{"formula": "Ge1 Si3 Sn2", "sg": "No. 156", "xc": "PET-OMat-S (machine-learned potential)", "lowest optical phonon at the zone centre (negative if imaginary) [cm⁻¹]": 49.80}
{"formula": "Al3 Au4", "sg": "No. 139", "case": "shear strain of +5.4% between the [110] and [001] directions", "xc": "DFT-PBEsol", "lowest optical phonon at the zone centre (negative if imaginary) [cm⁻¹]": 41.77}
{"formula": "Bi1 Ga1 In5 P5", "sg": "No. 25", "xc": "PET-MAD-S 1.6 (machine-learned potential)", "lowest optical phonon at the zone centre (negative if imaginary) [cm⁻¹]": 26.02, "mean lattice thermal conductivity at 300 K [W/(m K)]": 5.863, "mean lattice thermal conductivity at 300 K with a single isotope of each element [W/(m K)]": 5.900}
{"formula": "Au1 Cs1 K1 Sb1", "sg": "No. 11", "case": "at 2 GPa", "xc": "DFT-PBEsol", "lowest optical phonon at the zone centre (negative if imaginary) [cm⁻¹]": 39.33}
{"formula": "fergusonite lutetium orthoniobate", "sg": "No. 15", "case": "(001) biaxial strain, ε = +2%", "xc": "PBEsol0+SOC", "lowest optical phonon at the zone centre (negative if imaginary) [cm⁻¹]": 104.5}
{"formula": "chalcopyrite zinc tin antimonide", "xc": "DFT (r2SCAN)", "lowest optical phonon at the zone centre (negative if imaginary) [cm⁻¹]": 49.16, "mean lattice thermal conductivity at 300 K [W/(m K)]": 12.68, "lattice thermal conductivity across the c axis at 300 K [W/(m K)]": 12.64, "lattice thermal conductivity along the c axis at 300 K [W/(m K)]": 12.76, "mean lattice thermal conductivity at 300 K with a single isotope of each element [W/(m K)]": 13.00, "measured": "thermal conductivity 4.1 W/(m K) (polycrystal, 85% dense, 295 K, less the electrons' part, laser flash)"}
{"formula": "B8 Ca1 Nb2 Zr1", "sg": "No. 71", "xc": "DFT-PBEsol", "lowest optical phonon at the zone centre (negative if imaginary) [cm⁻¹]": 187.3}
{"formula": "gurimite (barium orthovanadate)", "xc": "DFT (r2SCAN)", "lowest optical phonon at the zone centre (negative if imaginary) [cm⁻¹]": 40.88}
{"formula": "MgCoGe", "sg": "P4/nmm", "case": "+1.5% biaxial strain in the (001) plane", "xc": "HISS", "lowest optical phonon at the zone centre (negative if imaginary) [cm⁻¹]": 157.5}
{"formula": "ordered NbW₀.₅Mo₀.₅", "sg": "No. 35", "xc": "MACE-MPA-0 (machine-learned potential)", "lowest optical phonon at the zone centre (negative if imaginary) [cm⁻¹]": 84.65}
{"formula": "Sr3NbSn2O9", "sg": "P-3m1", "case": "on the lattice of Ba3NbSn2O9", "xc": "hybrid DFT (HSE06)", "lowest optical phonon at the zone centre (negative if imaginary) [cm⁻¹]": -133.9}
{"formula": "layered LiCoO2", "sg": "R-3m", "case": "+3.6% uniaxial strain along [1-100]", "xc": "DFT (r2SCAN)", "lowest optical phonon at the zone centre (negative if imaginary) [cm⁻¹]": 199.1, "mean lattice thermal conductivity at 300 K [W/(m K)]": 24.72, "lattice thermal conductivity across the c axis at 300 K [W/(m K)]": 33.56, "lattice thermal conductivity along the c axis at 300 K [W/(m K)]": 7.038, "mean lattice thermal conductivity at 300 K with a single isotope of each element [W/(m K)]": 25.21, "measured": "unstrained LiCoO2 (R-3m): thermal conductivity 4 W/(m K) (polycrystal, 280 K, steady-state)"}
{"formula": "ordered Sn₀.₂₅Si₀.₇₅", "sg": "No. 166", "case": "+3% (0001) biaxial strain, out-of-plane dimension fixed", "xc": "DFT (r2SCAN)", "lowest optical phonon at the zone centre (negative if imaginary) [cm⁻¹]": 53.30}
{"formula": "C1 La2 N2 O2", "sg": "No. 164", "xc": "DFT-PBEsol", "lowest optical phonon at the zone centre (negative if imaginary) [cm⁻¹]": 90.54}
{"formula": "gold(II) fluoride", "sg": "No. 64", "case": "-2% strain applied along the [001] axis", "xc": "vdW-DF2", "remark": "doubtful: the differences between the cells may be largely numerical noise or rounding", "lowest optical phonon at the zone centre (negative if imaginary) [cm⁻¹]": 71.25}
{"formula": "epsilon-indium(II) selenide", "case": "+1.5% strain along [112̄0], no Poisson relaxation", "xc": "DFT (LDA)", "lowest optical phonon at the zone centre (negative if imaginary) [cm⁻¹]": 17.04}